Simulation summary

Compound, Space group, System, Method, Remark, Result, measured
Nb2Mo2SSe7, P3m1, -, rVV10, -, E_f -0.72 eV/atom, -
Cu2Ga2Se3S, C2, -, HSE06, -, theoretical energy gap 1.55 eV, "CuGaS0.5Se1.5 (alloy, I-42d): optical gap 1.67 eV (absorption)"
TlClBr2, P1, -, PET-MAD-S 1.6+D3(BJ) (machine-learned potential), without LO-TO splitting, maximum zone-center phonon frequency (no LO-TO splitting) 221 1/cm, -
Pb5CdSe6, C2/m, -, PBEsol, doubtful, ε_s 106.9, -
3R-LaCuO2, -, under biaxial strain of +1.2% in the (0001) plane, PET-OMAD-S (machine-learned potential), -, mean atomic volume 18.2 Å^3/atom, unstrained LaCuO2 (R-3m): volume 18.10 Å³/atom (diffraction)
TiVMo2O6, R3, +3.6% biaxial strain in the (0001) plane, PBEsol, doubtful: it relaxed to a cell whose proportions differ from the given one's by over 8%; without LO-TO splitting, maximum zone-center phonon frequency (no LO-TO splitting) 589 1/cm, -
Cd2Mg4S5Se, R3m, -, HSE06, -, mean atomic volume 24.2 Å^3/atom, -
Ga8PAs5Sb2, R3m, -, HSE06, -, theoretical energy gap 0.36 eV, -
cubic boron nitride, -, under biaxial strain of -1% in the (111) plane, r²SCAN, -, "lowest zone-center optical phonon frequency (negative if imaginary) 1042 1/cm; orientation-averaged phonon thermal conductivity at 300 K 904.1 W m⁻¹ K⁻¹; lattice thermal conductivity perpendicular to the c axis at 300 K 905.9 W m⁻¹ K⁻¹; lattice thermal conductivity κ_L along c at 300 K 900.6 W m⁻¹ K⁻¹; isotopically pure lattice thermal conductivity κ_pure at 300 K, averaged over x, y and z 2006 W m⁻¹ K⁻¹", "unstrained BN (cubic, F-43m): thermal conductivity 760 W/(m K) (300 K), thermal conductivity 6 W/(cm K), or 600 W/(m K) (300 K), thermal conductivity 748 W/(m K) (300 K)"
L21 GdPd2In, -, under biaxial strain of +2% in the (001) plane, optB88-vdW+U, -, mean atomic volume 20.3 Å^3/atom, unstrained GdPd2In (Fm-3m): volume 19.27 Å³/atom (diffraction)
Sn2PbSi, I-42d, -2% uniaxial strain along [110], MACE-MPA-0 (machine-learned potential), -, lowest zone-center optical phonon frequency (negative if imaginary) 21.39 1/cm, -
Cd5STe4, I-4, strained +3.38% in shear between [001] and [110], HSE06, -, ⟨d_NN⟩ 2.700 Å; minimum first-shell distance around Te 2.820 Å; distance from tellurium to the furthest atom in its first coordination sphere 2.864 Å, -
Ti5Si, R32, -, TM, -, mean atomic volume 16.1 Å^3/atom, -
cadmium metatantalate, Imm2, -, PBEsol, without LO-TO splitting, maximum zone-center phonon frequency (no LO-TO splitting) 923 1/cm, -
barium orthothiosilicate, Ama2, -, PBEsol, -, lowest zone-center optical phonon frequency (negative if imaginary) 37.58 1/cm; average high-frequency dielectric constant 4.893; polarization-averaged long-wavelength refractive index 2.212, -
Ti3Au, P4/mmm, under biaxial strain of +2% in the (001) plane, PET-OMAD-S (machine-learned potential), without LO-TO splitting, maximum zone-center phonon frequency (no LO-TO splitting) 267 1/cm, -
BeMg3Te3S, Cm, -, r²SCAN, -, D_calc 3.717 g cm⁻³; ⟨d_NN⟩ 2.404 Å; lattice parameter along the a axis 8.540 Å; unit cell dimension b 8.671 Å; length of lattice vector c 7.275 Å; interaxial angle β in the conventional cell 124.5 °, -
CuHg2GaTe4, I-4, -, r²SCAN, -, mean atomic volume 31.1 Å^3/atom, -
CuV2O6, P-1, +0.5% uniaxial strain along [001], WC, -, maximum local spin moment 0.551 μB, "unstrained CuV2O6 (triclinic, P-1): ordered moment 0.72 μB (for Cu, 0 K, powder neutron diffraction with NMR extrapolation)"
RbKTe, P4/nmm, -, HSE06, -, D_calc 3.105 g cm⁻³; ⟨d_NN⟩ 3.530 Å; lattice parameter along the a axis 5.435 Å; length of lattice vector c 9.130 Å; average K-site bond length (4 nearest neighbors) 3.481 Å, -
CaNiSn, P4/nmm, -, r²SCAN, -, E_f -0.49 eV/atom, -
Pd5Al, C2/m, -, r2SCAN-L, -, mean atomic volume 14.9 Å^3/atom, -
PdPtIn2, Fm-3m, on the lattice of PdNiIn2, MACE-MPA-0 (machine-learned potential), -, lowest zone-center optical phonon frequency (negative if imaginary) 95.91 1/cm, -
NaCaLaF6, P3, "-3% biaxial strain in (0001), no Poisson relaxation", PBEsol, without LO-TO splitting, maximum zone-center phonon frequency (no LO-TO splitting) 428 1/cm, -